ZnGaPO [Pmc21]; WC (remark: doubtful: it includes the strain energy of another functional's geometry); formation energy -0.8 eV/atom
Ti2Cr [I4/mmm]; WC; density of states N(E) averaged over approximately EF ± 0.4 eV 1.647 states/eV per atom
YLu [P-6m2], 1 + 1 superlattice; PBEsol; density of states N(E) averaged over approximately EF ± 0.4 eV 1.568 states/eV per atom
Au3GaTe2Se2 [Fmm2], 1 + 1 superlattice; r2SCAN; mass per unit volume 8.142 g/cc; average nearest-neighbor distance 2.549 Å; cell parameter a 8.282 Å; unit cell dimension b 8.614 Å; cell parameter along the c axis 12.28 Å; average nearest-neighbor distance around Te (CN = 4) 2.676 Å
zinc monoselenide (ZnSe) [Fm-3m]; HSE06; density of states N(E) averaged over approximately EF ± 0.4 eV 0.209 states/eV per atom
Sc2Hf4AsP [Amm2], 1 + 1 superlattice; HSE06; density of states N(E) averaged over approximately EF ± 0.4 eV 0.600 states/eV per atom
Fe6Sc2N [P4/mmm]; HLE17; density of states N(E) averaged over approximately EF ± 0.4 eV 0.591 states/eV per atom; spin polarization near the Fermi level -74.88 %; highest spin moment of any atom 2.495 μB
Hg2ZnCdS4 [Pm], 2 + 2 superlattice; HSE06; formation energy -0.5 eV/atom
AgSb [Pmma]; r2SCAN; formation energy 0.1 eV/atom
Pd4Al3Ga3 [P2/c], 2 + 2 superlattice; PBEsol (remark: doubtful); density of states N(E) averaged over approximately EF ± 0.4 eV 0.265 states/eV per atom
BaSrAu2As2 [P-3m1], 1 + 1 superlattice; PBEsol; Debye temperature ΘD from the average sound velocity 233.9 K
NbAl [P4/mmm]; BLYP; density of states N(E) averaged over approximately EF ± 0.4 eV 0.590 states/eV per atom; elastic tensor component C11 267.1 GPa; elastic tensor component C12 42.50 GPa; elastic tensor component C13 93.50 GPa; elastic tensor component C33 187.4 GPa; elastic tensor component C44 81.52 GPa
TaTiSi2 [P21/m], 4 + 4 superlattice; r2SCAN; density of states N(E) averaged over approximately EF ± 0.4 eV 0.472 states/eV per atom
lutetium oxide bromide (LuOBr), 2D sheet, two layers, parallel, Br over Br; r²SCAN+D3(BJ); electron affinity χ 3.2 eV
delta-tungsten monocarbide; SCAN; calculated band gap Eg 0.0 eV; vs observed: band gap = 0 eV (a metal, no gap)
FeNi5 [Cmmm]; r2SCAN; cell parameter a 3.505 Å; unit cell dimension b 10.45 Å; cell parameter along the c axis 3.513 Å; mass per unit volume 9.020 g/cc; average nearest-neighbor distance 2.458 Å; average nearest-neighbor distance around Ni (CN = 12) 2.475 Å
ZrNbC [P-3m1], 2 + 2 superlattice; r2SCAN; density of states N(E) averaged over approximately EF ± 0.4 eV 0.678 states/eV per atom
Sn4SPoTe2 [Fmm2]; r2SCAN; mass per unit volume 6.245 g/cc; average nearest-neighbor distance 2.907 Å; cell parameter a 8.875 Å; unit cell dimension b 12.58 Å; cell parameter along the c axis 9.251 Å; average distance from Sn to the nearest atom 2.835 Å
La2Au8InAg [P-4m2], 1 + 1 superlattice; PBEsol; formation energy -0.5 eV/atom
post-perovskite magnesium metagermanate [Cmcm]; GW (G0W0 from r²SCAN); calculated band gap Eg 5.4 eV; vs observed: MgGeO3 (Pbca): optical gap = 5.68 eV (polycrystal, 295 K, diffuse reflectance)
YScTa2Ir4Sb4 [P21], 2 + 2 superlattice; HLE17; electron effective mass 0.69 m_e
chalcopyrite zinc germanium diarsenide; PET-OMAD-S (machine-learned potential); average volume per atom 22 A^3/atom; vs observed: volume = 22.40 Å³/atom (diffraction)
SnGeO4 [Pmma], 2 + 2 superlattice; PBEsol; mass per unit volume 5.797 g/cc; average nearest-neighbor distance 1.930 Å; cell parameter a 3.867 Å; unit cell dimension b 3.877 Å; cell parameter along the c axis 9.757 Å; average nearest-neighbor distance around Sn (CN = 6) 2.046 Å
PtAuIn3 [P2/m], 1 + 1 superlattice; PBEsol; density of states N(E) averaged over approximately EF ± 0.4 eV 0.311 states/eV per atom
BiSbNb2O8 [Cm], 1 + 1 superlattice; PBEsol; hole eff. mass (directional harmonic avg.) 2.339 m_e; median photon energy hν for optical transitions 5.469 eV
Ti3Te [Cmcm]; HSE06; calculated band gap Eg 0.0 eV
Zn2SnGeAs4 [I-4], 1 + 1 superlattice; r2SCAN (remark: doubtful: a label or description may not fit the structure that was computed); formation energy -0.2 eV/atom
Rb2Al2AsP [P2/c], 2 + 2 superlattice; HSE06; average volume per atom 27 A^3/atom
SnZnTeSe [P3m1]; M06-HF; calculated band gap Eg 4.6 eV
Cs2CAs2 [C2/m]; PBEsol; calculated band gap Eg 1.3 eV
Mn2CoIrPt4 [P4/mmm], 2 + 2 superlattice; HSE06 (remark: not the ground state); magnetization M 1.4 Bohr magnetons per atom
Mg4Ag6InHg [P2/m], 1 + 1 superlattice; r2SCAN; mass per unit volume 7.980 g/cc; average nearest-neighbor distance 2.838 Å; cell parameter a 5.787 Å; unit cell dimension b 4.672 Å; cell parameter along the c axis 8.159 Å; conventional-cell β 90.69 °